DFT results

[hybrid DFT (HSE06)] chalcopyrite CuBSe2 in I-42d, cadmium atom occupying a copper lattice site, on 1 of 10 sublattice sites: computed widest band gap in the vicinity of the Fermi level = 2.333 eV, computed energy gap between occupied and unoccupied states = 0.000 eV
[TASK] HfSn2S3Se3 in R3, neutral oxygen interstitial, cell size N_atoms = 36: computed widest band gap in the vicinity of the Fermi level = 1.126 eV, computed energy gap between occupied and unoccupied states = 1.126 eV
[hybrid DFT (HSE06)] In5GaAl2As8 in Pm, neutral In interstitial, 32-atom cell: computed widest band gap in the vicinity of the Fermi level = 0.923 eV, computed energy gap between occupied and unoccupied states = 0.000 eV
[hybrid DFT (HSE06)] gallium sulfide Ga2S3 in I4_1md: computed widest band gap in the vicinity of the Fermi level = 3.711 eV, computed energy gap between occupied and unoccupied states = 3.711 eV [measured: Ga2S3 (Cc): band gap 3.2 eV]
[r²SCAN+rVV10] Ni3Se4O10Cl2 in C2/m (remark: not the ground state): computed widest band gap in the vicinity of the Fermi level = 2.623 eV, computed energy gap between occupied and unoccupied states = 2.623 eV
[rev-vdW-DF2] ordered Hf0.5Zr0.5S1.25Se0.75 in Pm: computed widest band gap in the vicinity of the Fermi level = 0.311 eV, computed energy gap between occupied and unoccupied states = 0.311 eV
[DFT (PBEsol)] In5GaP6 in P2, As substituting for P (next to 1 Ga and 3 In), 1 in 12: computed widest band gap in the vicinity of the Fermi level = 0.598 eV, computed energy gap between occupied and unoccupied states = 0.598 eV
[hybrid DFT (HSE06)] ordered In0.75Al0.25P0.5As0.5 in C2, neutral aluminum antisite on the arsenic site, cell size N_atoms = 32 (remark: doubtful): computed widest band gap in the vicinity of the Fermi level = 0.585 eV, M_tot per cell = 0.000 μB
[hybrid DFT (HSE06)] ordered Ga0.375Al0.625As0.5Sb0.5 in R3m, bismuth atom occupying an antimony lattice site (site 4 of 4), on 1 of 12 sublattice sites: computed widest band gap in the vicinity of the Fermi level = 0.570 eV, computed energy gap between occupied and unoccupied states = 0.570 eV
[SCAN] ordered Sn0.5Ge0.5Se0.5Te0.5 in P3m1: computed widest band gap in the vicinity of the Fermi level = 0.408 eV, computed energy gap between occupied and unoccupied states = 0.408 eV
[DFT (PBEsol)] BeGePAs in Cc, neutral germanium antisite on the arsenic site, cell size N_atoms = 40: computed widest band gap in the vicinity of the Fermi level = 0.372 eV, computed energy gap between occupied and unoccupied states = 0.000 eV
[DFT (r2SCAN)] LaBi2O4I in P4/mmm, magnesium atom occupying a bismuth lattice site, on 1 of 8 sublattice sites: computed widest band gap in the vicinity of the Fermi level = 2.061 eV, computed energy gap between occupied and unoccupied states = 0.000 eV
[DFT (LDA)] TiSi6C7 in Imm2: computed widest band gap in the vicinity of the Fermi level = 1.208 eV, computed energy gap between occupied and unoccupied states = 1.208 eV
[hybrid DFT (HSE06)] lithium manganese fluoride Li2MnF5 in C2/c: computed widest band gap in the vicinity of the Fermi level = 4.340 eV, computed energy gap between occupied and unoccupied states = 4.340 eV, largest on-site spin moment = 3.458 μB
[DD-RSH-CAM] ordered ZnS0.125Se0.875 in P3m1, neutral zinc vacancy (site 1 of 8), cell size N_atoms = 48 (remark: doubtful: the moment doesn't fit the electron count, so bands are partly filled on this k-mesh): computed widest band gap in the vicinity of the Fermi level = 2.220 eV, computed energy gap between occupied and unoccupied states = 0.000 eV, M_tot per cell = 1 μB, largest on-site spin moment = 0.317 μB
[hybrid DFT (HSE06)] Hg2Zn3Se3Te2 in Cm: computed widest band gap in the vicinity of the Fermi level = 0.809 eV, computed energy gap between occupied and unoccupied states = 0.809 eV
[N12] α-Ga4GeO8, phosphorus atom occupying an oxygen lattice site (next to 1 Ga and 2 Ge), on 1 of 24 sublattice sites (remark: doubtful): computed widest band gap in the vicinity of the Fermi level = 0.934 eV
[vdW-DF2] zinc molybdenum oxide Zn3Mo2O9 in P2_1/m, tellurium atom occupying a molybdenum lattice site (site 2 of 2), on 1 of 4 sublattice sites: computed widest band gap in the vicinity of the Fermi level = 2.010 eV, computed energy gap between occupied and unoccupied states = 2.010 eV
[hybrid DFT (HSE06)] Cu3PSe4 in I-42m: computed widest band gap in the vicinity of the Fermi level = 0.977 eV, computed energy gap between occupied and unoccupied states = 0.977 eV [measured: Cu3PSe4 (Pmn21): band gap 1.35 eV (optical band gap)]
[hybrid DFT (HSE06)] Sr2B2S5 in P1, phosphorus atom occupying a sulfur lattice site (site 5 of 5), on 1 of 20 sublattice sites: computed widest band gap in the vicinity of the Fermi level = 1.970 eV, computed energy gap between occupied and unoccupied states = 1.970 eV, M_tot per cell = 1 μB, largest on-site spin moment = 0.254 μB
[optPBE-vdW] Mg3NiO4 in Pm-3m, Fe substituting for Ni, 1 in 8 (remark: doubtful: the moment doesn't fit the electron count, so bands are partly filled on this k-mesh): computed widest band gap in the vicinity of the Fermi level = 1.012 eV, computed energy gap between occupied and unoccupied states = 0.000 eV
[DD-r²SCANH] ordered Sc0.125In0.75Ga0.125N in C2/m, neutral native nitrogen interstitial, cell size N_atoms = 32: computed widest band gap in the vicinity of the Fermi level = 1.086 eV, computed energy gap between occupied and unoccupied states = 1.086 eV, M_tot per cell = 1 μB, largest on-site spin moment = 0.233 μB
[hybrid DFT (HSE06)] Hg2Zn3Se4Te in R3m, neutral Zn-on-Te antisite, 40-atom cell: computed widest band gap in the vicinity of the Fermi level = 0.542 eV, computed energy gap between occupied and unoccupied states = 0.000 eV
[r²SCANh] SnPt2S4Se2 in P3m1, neutral sulfur vacancy (site 2 of 4), cell size N_atoms = 36: computed widest band gap in the vicinity of the Fermi level = 0.603 eV, computed energy gap between occupied and unoccupied states = 0.603 eV